Task: estimate the r²SCAN+rVV10 result for orthorhombic RuIrO5 [C2221, No. 20].
Answer: density 8.49 g/cm3, formation energy with respect to competing phases 26 meV atom⁻¹, cohesive energy of the solid 5.02 eV/atom and total DOS at the Fermi energy 0.48 per eV per atom

Task: estimate the r²SCAN result for Ni2C [Cmmm].
Answer: density 7.68 g/cm3, formation energy with respect to competing phases 358 meV atom⁻¹, cohesive energy of the solid 5.28 eV/atom and total DOS at the Fermi energy 0.36 per eV per atom

Task: estimate the r²SCAN result for orthorhombic CuGaMoO5 [Pbca, No. 61].
Answer: atomic volume 11.2 Å3/atom

Task: estimate the r²SCAN result for monoclinic LaTiVO6 [Cm, No. 8].
Answer: magnetic moment 0.00 μ_B/atom

Q: What does r²SCAN give for monoclinic SrSc3As3 [C2/m, No. 12] (remark: the magnetic order is undecided)?
A: The magnetic moment is 0.02 μ_B/atom.

Q: What does HSE06 give for tetragonal Sr2ReO4 [P4/n, No. 85]?
A: The ΔEf is -2.36 eV/atom.

Q: What does r²SCAN give for WFe5P3 [Amm2]?
A: The modulus of rigidity (G) is 83 GPa and the Young's modulus is 216 GPa.

Task: estimate the r²SCAN result for triclinic Y4O5 [P-1, No. 2].
Answer: calculated minimum direct energy gap 0.61 eV

Task: estimate the r²SCAN result for triclinic Ag2Cu3O6 [P-1, No. 2].
Answer: density 6.18 g/cm3, cohesive energy of the solid 3.60 eV/atom and total DOS at the Fermi energy 0.376 per eV per atom

Q: What does r²SCAN+rVV10 give for cubic Co2FeSi [Fm-3m, No. 225]?
A: The maximum local moment m_max is 3.10 μB, the saturation magnetization is 1.60 T, the unsigned degree of spin polarisation at EF is 67 % and the FM stabilisation energy against the most favourable competing order is 185 meV per magnetic atom.
When it is measured, the ordered moment is 2.6 μB (L2_1 full Heusler, for Fe, 300 K, XMCD at L2) and the saturation magnetisation is 1.546 T (bulk).

Task: estimate the r²SCAN result for triclinic CsBiMoSe5 [P1, No. 1].
Answer: atomic volume 35.5 Å3/atom

Task: estimate the r²SCAN result for Sc4Fe7Si6 [Im-3m].
Answer: atomic volume 13.9 Å3/atom

Task: estimate the r²SCAN result for BeAl2O4 [Pnma].
Answer: density 3.71 g/cm3, formation energy with respect to competing phases -16 meV atom⁻¹ and cohesive energy of the solid 6.42 eV/atom
When BeAl2O4 (Pnma) is measured, the density is 3.7 g/cm³.

Q: What does r²SCAN+rVV10 give for cubic BiSc3O6 [Ia-3, No. 206]?
A: The magnetic moment is 0.00 μ_B/atom.

Q: What does r²SCAN give for monoclinic AgMg2(PO4)2 [P21/c, No. 14] (remark: the magnetic order is undecided)?
A: The magnetic moment is 0.08 μ_B/atom.

Task: estimate the r²SCAN result for tetragonal Sr3CoNbN4 [P-42m, No. 111] (remark: the magnetic order is undecided).
Answer: magnetic moment 0.22 μ_B/atom

Q: What does r²SCAN+rVV10 give for monoclinic CoSiTe4 [C2/c, No. 15]?
A: The atomic volume is 24.3 Å3/atom.

Q: What does r²SCAN give for Zr3GeO8 [I-42m]?
A: The modulus of rigidity (G) is 64.1 GPa and the Young's modulus is 175 GPa.

Q: What does r²SCAN give for tetragonal TaW2Ge [P42/n, No. 86]?
A: The atomic volume is 16.0 Å3/atom.

Q: What does r²SCAN+rVV10 give for Mn2HfSe4 [P2/c]?
A: The atomic volume is 21.8 Å3/atom.

Q: What does r²SCAN+rVV10 give for trigonal lead(IV) sulfide (PbS2) [P-3m1, No. 164]?
A: The density is 6.18 g/cm3, the formation energy with respect to competing phases is 359 meV atom⁻¹ and the cohesive energy of the solid is 3.17 eV/atom.

Task: estimate the r²SCAN+U result for hexagonal iron trifluoride (FeF3) [P6/mmm, No. 191].
Answer: magnetization allowing for noncollinear spins 0.00 T and resultant moment per magnetic site with spin orientations relaxed 0.00 μB

Task: estimate the GW (G0W0@r²SCAN) result for triclinic ZnGe2(NH3)2(CH3)2SeS3 [P1, No. 1].
Answer: calculated bandgap 4.09 eV

Q: What does r²SCAN give for YCr [P4/nmm]?
A: The ΔEf is 0.23 eV/atom.

Q: What does r²SCAN give for the (001) facet of triclinic BaLa3Y2ScHfO12 [P1, No. 1]?
A: The specific surface energy is 1.17 J/m².

Q: What does r²SCAN+rVV10 give for ScInSe3 [P63mc]?
A: The ΔEf is -1.30 eV/atom.

Task: estimate the r²SCAN result for tetragonal Ca3LaNiTi2N6 [I4mm, No. 107].
Answer: calculated bandgap 0.00 eV

Task: estimate the r²SCAN+U result for rhombohedral CuFeF6 [R32, No. 155].
Answer: ΔEf -2.16 eV/atom

Q: What does r²SCAN give for rocksalt titanium mononitride [Fm-3m, No. 225]?
A: The ΔEf is -1.95 eV/atom.
Measurements on TiN (Fm-3m) find a formation enthalpy of -336.6 kJ/mol (face-centred cubic, 298 K).

Q: What does r²SCAN give for tetragonal Fe8Be8AlSi7 [I4mm, No. 107]?
A: The modulus of rigidity (G) is 144 GPa and the Young's modulus is 352 GPa.

Q: What does r²SCAN+U give for CuOs2O6 [P42/mnm]?
A: The maximum local moment m_max is 0.34 μB, the saturation magnetization is 0.00 T, the unsigned degree of spin polarisation at EF is 0.00 % and the FM stabilisation energy against the most favourable competing order is -6 meV per magnetic atom.

Q: What does r²SCAN+rVV10 give for triclinic VMoS4F [P1, No. 1]?
A: The ΔEf is -1.26 eV/atom.